Simulation summary

Task: estimate the DFT (PBEsol) result for K₂VBr₆ [Fm3̄m].
Answer: volume per atom 29 A^3/atom

Q: What does DFT (PBEsol) give for Al₃InN₄ [Pm3̄m]?
A: The volume per atom is 10 A^3/atom.

Q: What does DFT (PBEsol) give for TlNiO₃ [Pnma] (remark: doubtful)?
A: The volume per atom is 10 A^3/atom.
As measured, TlNiO3 (P21/c) has a volume of 10.66 Å³/atom (diffraction).

Q: What does DFT (r2SCAN) give for Ba₂Au [I4/mcm]?
A: The volume per atom is 41 A^3/atom.

Q: What does DFT (PBEsol) give for RhCo₄ [I4/mmm]?
A: The volume per atom is 11 A^3/atom.

Q: What does DFT (PBEsol) give for CuIrRu₈Ni₆ [C2/m]?
A: The volume per atom is 12 A^3/atom.

Q: What does DFT (PBEsol) give for Mn4PAs3 [Pm]?
A: The volume per atom is 13 A^3/atom.

Q: What does DFT (r2SCAN) give for Mg₂AlNb₆C₃ [Cm]?
A: The volume per atom is 15 A^3/atom.

Task: estimate the hybrid DFT (HSE06) result for LaYO₃ [R3̄].
Answer: volume per atom 16 A^3/atom

Q: What does hybrid DFT (HSE06) give for Pt₁₀In₅Ga [P2/m]?
A: The volume per atom is 17 A^3/atom.

Q: What does DFT (r2SCAN) give for CaHgI₂ [R3̄m] (remark: doubtful: it relaxed to a cell whose proportions differ from the given one's by over 8%)?
A: The volume per atom is 43 A^3/atom.

Task: estimate the DFT (r2SCAN) result for Pb₂SnS₃ [Imm2].
Answer: volume per atom 26 A^3/atom

Task: estimate the PET-MAD-S 1.6+D3(BJ) (machine-learned potential) result for MgPdF₆ [R3̄].
Answer: volume per atom 12 A^3/atom
Measurements on it find a volume of 12.06 Å³/atom (diffraction).

Q: What does PBE0-1/3 give for BaCa2PSb [P4mm]?
A: The volume per atom is 38 A^3/atom.

Q: What does DFT (PBEsol) give for HfZr₂Ag [P4/mmm]?
A: The volume per atom is 21 A^3/atom.

Q: What does DFT (r2SCAN) give for Y₂Pd₅SiGe [P4mm]?
A: The volume per atom is 17 A^3/atom.

Q: What does PET-OMat-S (machine-learned potential) give for YPd2Sn [Fm-3m]?
A: The volume per atom is 20 A^3/atom.
In experiments on YPd2Sn (Fm-3m), the volume is 18.96 Å³/atom (diffraction).

Task: estimate the DFT (r2SCAN) result for LaMn₂GeSi [I4mm] (remark: doubtful).
Answer: volume per atom 19 A^3/atom

Task: estimate the r²SCAN+rVV10 result for Hf₄CoBi₂ [I4/mcm].
Answer: volume per atom 22 A^3/atom

Task: estimate the DFT (PBEsol) result for A15 Nb₃Rh.
Answer: volume per atom 17 A^3/atom
Experiment gives it a volume of 16.73 Å³/atom (diffraction).

Task: estimate the DFT (r2SCAN) result for HfGaAl [P4/nmm].
Answer: volume per atom 17 A^3/atom

Task: estimate the PET-OMat-S (machine-learned potential) result for MnSbTe [P2₁/c].
Answer: volume per atom 21 A^3/atom

Q: What does EAM (force field) give for TiTaCo₂ [P4/mmm]?
A: The volume per atom is 14 A^3/atom.

Q: What does PET-OMAD-S (machine-learned potential) give for Ti₈InPbSn₂ [Imm2]?
A: The volume per atom is 18 A^3/atom.

Q: What does DFT (r2SCAN) give for Ca3Sn [P63/mmc]?
A: The volume per atom is 31 A^3/atom.

Task: estimate the MACE-MPA-0 (machine-learned potential) result for Zn3Cd3Sn5GeAs12 [P1].
Answer: volume per atom 27 A^3/atom

Q: What does DFT (r2SCAN) give for Mg4SbAsN [Cmcm]?
A: The volume per atom is 18 A^3/atom.

Task: estimate the PET-OMAD-S+D3(BJ) (machine-learned potential) result for Cs₄TeSe₅ [Cm].
Answer: volume per atom 33 A^3/atom

Q: What does DFT (r2SCAN) give for ZrBi [P2₁3]?
A: The volume per atom is 25 A^3/atom.
Measurements on ZrBi (Cmcm) find a volume of 24.80 Å³/atom (293 K, diffraction).

Q: What does hybrid DFT (HSE06) give for Hg₄SrZn₃O₈ [R3̄m]?
A: The volume per atom is 15 A^3/atom.

Q: What does DFT (r2SCAN) give for SrAg₂GaS₄ [I4̄2m]?
A: The volume per atom is 22 A^3/atom.

Task: estimate the DFT (r2SCAN) result for PdPt₂Pb₇ [Fmm2].
Answer: volume per atom 25 A^3/atom